With r2SCAN+rVV10, we obtain for the (111) surface of NdS2 in P21/c an E$_{surf}$ of 0.80 J/m².
With r²SCAN, we obtain for Au$_{7}$Fe$_{2}$Nb in P4/mmm a site magnetic moment (max.) of 3.38 μ_B, a saturation magnetization of 0.00 T, a magnitude of the spin polarisation of the Fermi-level density of states of 0.00 % and a FM stabilisation energy against the most favourable competing order of -84 meV per magnetic atom.
With r²SCAN, we obtain for PdFe in I4$_{1}$/amd a mass density of 9.79 g cm⁻³, a decomposition energy ΔE$_{d}$ (compound minus competing phases) of 57 meV per atom, a cohesive energy (E$_{coh}$) of 4.45 eV per atom and a density of states at the Fermi energy of 0.99 per eV per atom.
Calculations on Co$_{2}$BaGeO$_{6}$ in P2$_{1}$ with r2SCAN+U (remark: the magnetic order is undecided) yield a site magnetic moment (max.) of 2.79 μ_B, a saturation magnetization of 0.28 T and a FM stabilisation energy against the most favourable competing order of -183 meV per magnetic atom.
Calculations on ThCr$_{2}$O$_{4}$ in I4$_{1}$/a with r2SCAN+U yield a site magnetic moment (max.) of 2.92 μ_B, a saturation magnetization of 0.00 T and a FM stabilisation energy against the most favourable competing order of -218 meV per magnetic atom.
With rev-vdW-DF2, we obtain for Sn$_{2}$RbP$_{2}$ in R$\bar{3}$m a ΔH$_{f}$ of -0.28 eV per atom.
Calculations on Ga$_{2}$Se in P$\bar{3}$m1 with r2SCAN+rVV10 yield a volume per atom of 23.7 Å³/atom.
Calculations on the (100) face of Re$_{2}$MgCaO$_{6}$ in Pmc2$_{1}$ with r²SCAN (remark: may be polar) yield an E$_{surf}$ of 1.38 J/m².
With r2SCAN+rVV10, we obtain for Hf2Ni3Cu4Cd2Zn in Cmc21 a volume per atom of 13.8 Å³/atom.
Calculations on AlCdSbSe in Pca2$_{1}$ (light: sun, lifetime: 1, gap: G0W0, bands: semilocal) with AMSET (on r2SCAN's bands) yield an electron mobility (μ$_{e}$) of the cell's absorber of 637.2 cm²/Vs and a hole mobility in the cell of 98.4 cm²/Vs.
With r²SCAN, we obtain for PtO(OH)2 in P212121 a volume per atom of 8.5 Å³/atom.
Calculations on MnFeF6 in P1 with r2SCAN+U yield a site magnetic moment (max.) of 4.07 μ_B, a saturation magnetization of 0.46 T and a FM stabilisation energy against the most favourable competing order of -52 meV per magnetic atom.
With r2SCAN+U, we obtain for CrLiO$_{2}$ in C2/c (remark: not an altermagnet) a maximum spin polarization of the current over all directions of 0.00 %, a maximal altermagnetic spin-splitting energy of 0.00 eV and a mean altermagnetic band splitting of 0.000 eV.
With r²SCAN, we obtain for Sc$_{2}$CaO$_{4}$ in Pmmn a mass density of 3.42 g cm⁻³, a decomposition energy ΔE$_{d}$ (compound minus competing phases) of 70 meV per atom and a cohesive energy (E$_{coh}$) of 6.69 eV per atom. Experiment gives Sc2CaO4 (Pnma) a density of 3.89 g/cm³.
With diffusion Monte Carlo on cohesion (with LDA's fixed nodes), we obtain for Al2O3 in Pna21 a DMC atomization energy per atom of 6.46 eV per atom. Experimentally, Al2O3 (phase not stated) has a cohesive energy of 730 kcal/mol, or 6.33 eV per atom.
With r2SCAN+U, we obtain for TcRuCrO$_{3}$F$_{6}$ in P3c1 a compression modulus of 50 GPa.
With r2SCAN+rVV10, we obtain for Ge3MoSe6 in P-1 a mass density of 5.11 g cm⁻³, a decomposition energy ΔE$_{d}$ (compound minus competing phases) of 24 meV per atom and a cohesive energy (E$_{coh}$) of 3.83 eV per atom.
Calculations on Zn2FeV3O11 in P-1 with r2SCAN+U yield a site magnetic moment (max.) of 3.87 μ_B, a saturation magnetization of 0.00 T and a FM stabilisation energy against the most favourable competing order of -11 meV per magnetic atom.
Calculations on ScS$_{2}$ in Pnma with r2SCAN+rVV10 yield a volume per atom of 21.5 Å³/atom.
Calculations on ordered Mg$_{0.25}$Zn$_{0.75}$S in I4/mmm with HSE yield a theoretical smallest valence-to-conduction band separation at the same k-point of 1.74 eV. Measurements on Mg0.25Zn0.75S (alloy, P63mc) find a band gap of 3.95 eV (film, 300 K, optical transmission).
Calculations on SnCrSrAs$_{2}$ in P4/nmm with r²SCAN yield a volume per atom of 26.0 Å³/atom.
With r²SCAN, we obtain for AlFe$_{3}$Mg$_{11}$Ag$_{11}$O$_{3}$F$_{39}$ in R3 a magnetization allowing for noncollinear spins of 0.00 T and a resultant moment per magnetic site with spin orientations relaxed of 0.00 μ_B.
With r2SCAN+rVV10, we obtain for Fe2ZrS7 in Pmn21 a site magnetic moment (max.) of 2.95 μ_B, a saturation magnetization of 0.00 T and a FM stabilisation energy against the most favourable competing order of -144 meV per magnetic atom.
With HSE, we obtain for Mn$_{2}$Ba$_{2}$O$_{5}$ in C2 a volume per atom of 14.4 Å³/atom.